Computed values

ZrW7 (space group P4/mmm); r²SCAN; B_0: 278 GPa
alpha-rhodium(III) oxide; GGA-PBEsol; B_0: 256 GPa
MgTe2O5 (space group Pbcn); r²SCAN; B_0: 65 GPa
CaAl2O4 (space group P63); r²SCAN; B_0: 85 GPa
triclinic CaTa₄VO₁₂ (space group P1); r²SCAN+U; B_0: 128 GPa
K3Pd2O4 (space group Cmcm); r²SCAN; B_0: 43 GPa
tetragonal Mn₄RuAl₅ (space group P4/m); r²SCAN; B_0: 112 GPa
monoclinic Sb₂AsSe₂ (space group C2/m); r²SCAN+rVV10; B_0: 32 GPa
double perovskite Ba₂SmSbO₆; r²SCAN+rVV10; B_0: 145 GPa
tetragonal AcIr₂In₂ (space group P4/nmm); r²SCAN+rVV10; B_0: 120 GPa
Ti2Se (space group Pnnm); r²SCAN+rVV10; B_0: 142 GPa
monoclinic SrWN₃ (space group P2₁/c); r²SCAN; B_0: 80 GPa
AgCuSe2 (space group P21/c); r²SCAN+rVV10; B_0: 71 GPa
PtAl5 (space group I4/mcm); r²SCAN; B_0: 112 GPa
hexagonal bismuth phosphate (space group P3₁21); r²SCAN+rVV10; B_0: 69 GPa; vs measured: BiPO4 (P21/c): bulk modulus = 117 GPa (high-pressure powder X-ray diffraction)
triclinic Ca₄ZrN₄ (space group P1̄); r²SCAN+rVV10; B_0: 95 GPa